First-principles data

| formula | symmetry | case | experiment | method | remark | result |
|---|---|---|---|---|---|---|
| PtNa2H6 | Fm-3m | - | - | HSE06@PBE | - | calculated E_gap 4.42 eV |
| Al3InO6 | Cm | ε_biax = -1% in the (001) plane | - | PBE | - | hole eff. mass (directional harmonic avg.) 2.724 m_e; strain energy 2.188 meV per atom; mean in-plane normal stress in the tension-positive convention -3.236 GPa |
| FeBi2ScO6 | R3 | - | - | PBEsol | - | calculated E_gap 0.83 eV |
| SrBaSb4O12 | P2/m | [100] axis strained by +2.25%, remaining dimensions unchanged | - | vdW-DF2 | - | electron effective mass 0.39 m_e |
| ZrHf3Se8 | I-42m | - | - | PBEsol | - | V/N 23.1 A^3/atom |
| PbSiS3 | R3c | [0001] axis strained by +2%, remaining dimensions unchanged | - | PBEsol | - | strain energy 0.639 meV per atom; uniaxial stress (+ tensile, − compressive) 0.420 GPa |
| zinc selenite (ZnSeO3) | Pbca | +1.5% uniaxial deformation along [100] | - | PBEsol | - | strain energy 0.522 meV per atom; uniaxial stress (+ tensile, − compressive) 1.035 GPa |
| RuCo4Cu | C2/m | -2.4% uniaxial strain along [100] | - | PBE | - | density of electronic states g(E) within roughly 0.2 eV on either side of the Fermi level 1.279 states/eV per atom; spin polarization near the Fermi level -33.02 %; highest spin moment of any atom 1.513 μB; strain energy 6.686 meV per atom; uniaxial stress (+ tensile, − compressive) -8.016 GPa |
| WTi3N4 | P-3m1 | - | - | LDA | - | V/N 9.5 A^3/atom |
| manganese(II) oxide (MnO) | I-4m2 | ε_biax = +0.75% in the (001) plane | unstrained MnO (Fm-3m): volume 10.97 Å³/atom (diffraction) | LDA | - | V/N 11.3 A^3/atom |
| SnSi5 | Imm2 | 0.5 GPa | - | optB86b-vdW | - | V/N 22.3 A^3/atom |
| NiAs-type PtSb | P63/mmc | -2% biaxial strain in the (11-20) plane | - | PBE | - | strain perpendicular to the (11-20) plane 2.377 % |
| nickel antimonide (NiSb) | F-43m | - | - | PBEsol | - | density of electronic states g(E) within roughly 0.2 eV on either side of the Fermi level 0.842 states/eV per atom; avg. Fermi velocity v_F 6.730 10⁵ m/s; ΔE relative to P63/mmc 594.8 meV per atom |
| indium monoselenide (InSe) | - | 2D sheet | - | PBE | - | calculated smallest direct gap 2.046 eV |
| Li2P2Te3S3 | Cm | - | - | PBE | - | Li-site bond length averaged over the 4 nearest neighbours 2.720 Å |
| Mo5W3N8 | Cm | ε_biax = -2% in the (001) plane | - | PBEsol | - | longest W–neighbour distance in the first coordination sphere 2.181 Å; strain perpendicular to the (001) plane 1.230 % |
| Y4As2Se3 | P-6m2 | - | - | r2SCAN | - | C44 17.77 GPa; polycrystalline Poisson's ratio ν (Hill average) 0.318; longitudinal wave speed c_L in a polycrystal 4.351 km/s; speed of sound (shear waves, polycrystal) 2.247 km/s; Debye temperature derived from elastic moduli 247.5 K |
| matlockite-type BaFI | P4/nmm | - | volume 28.74 Å³/atom (diffraction) | LDA | - | V/N 26.8 A^3/atom |
| Y2PdInSi4 | P4/mmm | - | - | PET-OMAD-S (machine-learned potential) | - | lowest optical-branch frequency at the BZ center (negative for an imaginary mode) -63.53 1/cm |
| gallium phosphide (GaP) | P-6m2 | 1.5 GPa | - | vdW-DF-cx | doubtful: it includes the strain energy of another functional's geometry | enthalpy difference with respect to the P63/mmc structure -44.52 meV per atom |
| double perovskite BYNO | - | - | volume 14.99 Å³/atom (diffraction) | PBEsol | - | V/N 14.9 A^3/atom |
| Mg2ZnHgSTe3 | Pmm2 | -0.5% biaxial strain in the (001) plane | - | PBEsol | - | calculated E_gap 0.51 eV |
| SnSiGe2 | P3m1 | -1.2% uniaxial deformation along [11-20] | - | GFN1-xTB (tight binding) | without LO-TO splitting | highest Γ-point phonon frequency 378 1/cm |
| Pt4GeSi3 | Pm | +0.5% uniaxial strain along [010] | - | PBEsol | - | V/N 15.2 A^3/atom |
| WMo2 | Fmmm | -1% biaxial strain in the (100) plane | - | PBE | - | a 3.193 Å; length of lattice vector b 4.437 Å; lattice parameter c 13.33 Å; mass density 13.22 g cm⁻³; mean NN distance 2.731 Å; shortest Mo–neighbor distance in the first coordination shell 2.729 Å |
| GaInTe2 | I222 | 1 GPa | - | r2SCAN | - | V/N 29.9 A^3/atom |
| B3AlP4 | P-4m2 | - | - | GFN1-xTB (tight binding) | - | bulk modulus B 127 GPa |
| gallium arsenide (GaAs) | Pa-3 | lattice fixed to that of InAs | unstrained GaAs (cubic, F-43m): bulk modulus 75 GPa | LDA | - | bulk modulus B 25 GPa |
| Ga3Al3N4As2 | P3m1 | ε_biax = +1.6% in the (0001) plane | - | PET-OMat-S (machine-learned potential) | - | V/N 14.8 A^3/atom |
| TiSnSi2O8 | Immm | - | - | PBE | - | electron effective mass 1.89 m_e |
| Cu2NF | P-4m2 | - | - | r²SCAN+rVV10 | - | V/N 11.4 A^3/atom |
| ZnMgO2 | P4/mmm | ε_biax = -0.75% in the (100) plane | - | PET-OMat-S (machine-learned potential) | - | V/N 9.8 A^3/atom |